{"formula": "Pb₃S₂Se", "sg": "P3̄m1, no. 164", "xc": "GGA-PBEsol", "average volume per atom [Å3/atom]": 26.6}
{"formula": "GeBi₂Te₄", "sg": "R3̄m, no. 166", "case": "+1% isotropic strain within the (0001) plane", "xc": "GFN1-xTB (tight binding)", "average volume per atom [Å3/atom]": 28.3, "experiment": "unstrained GeBi2Te4 (R-3m): volume = 29.61 Å³/atom (diffraction)"}
{"formula": "PbF₂", "sg": "P4₁2₁2, no. 92", "xc": "GGA-PBEsol", "average volume per atom [Å3/atom]": 17.7, "experiment": "PbF2 (Fm-3m): volume = 17.46 Å³/atom (diffraction)"}
{"formula": "sulvanite Cu₃NbSe₄", "sg": "P4̄3m, no. 215", "xc": "MACE-MPA-0+D3(BJ) (machine-learned potential)", "average volume per atom [Å3/atom]": 21.9}
{"formula": "TaNb₂AsO₁₀", "sg": "Pm, no. 6", "case": "under 2.5 GPa", "xc": "RPBE", "average volume per atom [Å3/atom]": 14.8}
{"formula": "W₂Se₃Te", "sg": "P3m1, no. 156", "case": "-1% isotropic strain within the (0001) plane", "xc": "PET-OMat-S+D3(BJ) (machine-learned potential)", "average volume per atom [Å3/atom]": 20.7}
{"formula": "Pb₂ZrTiO₆", "sg": "P4mm, no. 99", "xc": "MACE-MPA-0 (machine-learned potential)", "average volume per atom [Å3/atom]": 14.7}
{"formula": "BaCaTi₂O₆", "sg": "P4/mmm, no. 123", "case": "+4.5% isotropic strain within the (110) plane", "xc": "GGA-PBE", "average volume per atom [Å3/atom]": 13.2}
{"formula": "TaNbO₅", "sg": "Pmn2₁, no. 31", "case": "under uniaxial strain of +3% in the [001] direction", "xc": "PET-MAD-S 1.6 (machine-learned potential)", "average volume per atom [Å3/atom]": 14.0}
{"formula": "HfNbTi2Si4", "sg": "Pmmm", "xc": "r²SCAN", "average volume per atom [Å3/atom]": 15.6}
{"formula": "Na₂MgC₂O₆", "sg": "R3̄, no. 148", "xc": "GGA-PBE", "average volume per atom [Å3/atom]": 10.9, "experiment": "volume = 10.52 Å³/atom (diffraction)"}
{"formula": "MgGeN₂", "sg": "P3m1, no. 156", "case": "under uniaxial strain of -1.6% in the [0001] direction", "xc": "PET-OMat-S (machine-learned potential)", "average volume per atom [Å3/atom]": 12.2}
{"formula": "PbTiO₃", "sg": "Amm2, no. 38", "xc": "GGA-PBEsol", "average volume per atom [Å3/atom]": 12.3, "experiment": "PbTiO3 (P4mm): volume = 12.67 Å³/atom (158 K, diffraction)"}
{"formula": "InAlSb₂", "sg": "Cm, no. 8", "xc": "GGA-PBEsol", "average volume per atom [Å3/atom]": 31.8}
{"formula": "defect stannite ZnIn₂Se₄", "xc": "MACE-MPA-0 (machine-learned potential)", "average volume per atom [Å3/atom]": 28.8, "experiment": "ZnIn2Se4 (I-4): volume = 26.60 Å³/atom (diffraction)"}
{"formula": "SiGe₉", "sg": "Cm, no. 8", "xc": "PET-OMAD-S (machine-learned potential)", "average volume per atom [Å3/atom]": 22.5}
{"formula": "CsCl-type RhIn", "xc": "GGA-PBE", "average volume per atom [Å3/atom]": 17.0, "experiment": "volume = 16.32 Å³/atom (diffraction)"}
{"formula": "ZnCd₂F₂Br₄", "sg": "P4/mmm, no. 123", "xc": "GGA-PBEsol", "average volume per atom [Å3/atom]": 27.0}
{"formula": "Y₂CdS₄ thiospinel", "case": "under 0.5 GPa", "xc": "GGA-PBEsol", "average volume per atom [Å3/atom]": 24.5}
{"formula": "Hg₂Cd₃S₂Se₃", "sg": "R3m, no. 160", "xc": "AM05", "average volume per atom [Å3/atom]": 27.9}
{"formula": "HfZrTi₂O₈", "sg": "Pmmm, no. 47", "case": "+2% isotropic strain within the (001) plane", "xc": "PET-OMat-S (machine-learned potential)", "average volume per atom [Å3/atom]": 12.2}
{"formula": "KBiHf₂O₆", "sg": "P4/mmm, no. 123", "xc": "GGA-PBEsol", "remark": "doubtful", "average volume per atom [Å3/atom]": 13.8}
{"formula": "MoSSe", "sg": "P3̄m1, no. 164", "case": "-4.5% isotropic strain within the (0001) plane", "xc": "PBE+D3(BJ)", "average volume per atom [Å3/atom]": 17.2}
{"formula": "wurtzite SiGe", "sg": "P6₃mc, no. 186", "case": "under uniaxial strain of +1.2% in the [112̄0] direction", "xc": "GGA-PBEsol", "average volume per atom [Å3/atom]": 21.4}